Simulation summary

With PET-OMat-S (machine-learned potential), we obtain for GaAl3Sr4Si4H4 (space group P3m1, No. 156) an E_form of -0.43 eV per atom. Calculations on L11 CuNi with r²SCAN (remark: doubtful: it includes the strain energy of another functional's geometry) yield an E_form of 0.04 eV per atom. With PBEsol+D3, we obtain for In4AsSb3 (space group Amm2, No. 38) (remark: doubtful: it includes the strain energy of another functional's geometry) an E_form of -0.09 eV per atom. Calculations on W3Ta3C5 (space group Cm, No. 8) with PBEsol yield an E_form of -0.31 eV per atom. In experiments on K2Se (Fm-3m), the formation enthalpy is -372.6 kJ/mol, or -1.287 eV/atom. With r²SCAN, we obtain for antifluorite K2Se (space group Fm-3m, No. 225) (remark: doubtful: it includes the strain energy of another functional's geometry) an E_form of -1.27 eV per atom. With PBEsol, we obtain for MgZn4O5 (space group R3m) (remark: doubtful: it includes the strain energy of another functional's geometry) an E_form of -1.66 eV per atom. With LAK, we obtain for Sn2Au7Rb2Cs2 (space group R3m, No. 160) (remark: doubtful: it includes the strain energy of another functional's geometry) an E_form of -0.48 eV per atom. Calculations on a sheet of TaHfSe4 (space group P2/m) (1 layer) with PET-OMat-S (machine-learned potential) (remark: doubtful: it includes the strain energy of another functional's geometry) yield an E_form of -1.05 eV per atom. When HfO2 (P21/c) is measured, the formation enthalpy is -1145 kJ/mol (298 K, Barin thermochemical tables). Calculations on rutile HfO2 with LDA (remark: doubtful: it includes the strain energy of another functional's geometry) yield an E_form of -3.82 eV per atom. Calculations on Mo3S4Se2 (space group Cm, No. 8) with PET-OMAD-S+D3(BJ) (machine-learned potential) yield an E_form of -0.96 eV per atom. In experiments on MnSi (P213), the formation enthalpy is -58.8 kJ/mol (298 K). With SevenNet-0 (machine-learned potential), we obtain for B20 MnSi (space group P2_13, No. 198) an E_form of -0.49 eV per atom. As measured, WSi2 (I4/mmm) has a formation enthalpy of -22.4 kcal/mol, or -0.324 eV/atom (298 K). Calculations on tetragonal WSi2 (space group I4/mmm, No. 139) with r2SCAN+SOC (remark: doubtful: it includes the strain energy of another functional's geometry) yield an E_form of -0.29 eV per atom.